Ti3NiS6 (R-3): theory against experiment

### Lattice constant a
| source | value | notes |
|---|---|---|
| DFT-r2SCAN | 5.883 Å | calculated |
| DFT-PBEsol | 5.763 Å | calculated |
| experiment | 5.88 Å | diffraction |

### Lattice constant c
| source | value | notes |
|---|---|---|
| DFT-PBEsol | 16.7 Å | calculated |
| DFT-r2SCAN | 16.93 Å | calculated |
| experiment | 16.98 Å | diffraction |

### Volume
| source | value | notes |
|---|---|---|
| AM05 | 16.22 Å³/atom | calculated |
| PET-MAD-S 1.6 (machine-learned potential) | 16.93 Å³/atom | calculated |
| DFT-r2SCAN | 16.92 Å³/atom | calculated |
| MACE-MPA-0 (machine-learned potential) | 17.09 Å³/atom | calculated |
| PET-OMAD-S (machine-learned potential) | 16.03 Å³/atom | calculated |
| DFT-PBE | 16.98 Å³/atom | calculated |
| DFT-PBEsol | 15.99 Å³/atom | calculated |
| PET-OMat-S (machine-learned potential) | 16.97 Å³/atom | calculated |
| BEEF-vdW | 17.2 Å³/atom | calculated |
| SevenNet-0 (machine-learned potential) | 16.89 Å³/atom | calculated |
| experiment | 16.95 Å³/atom | diffraction |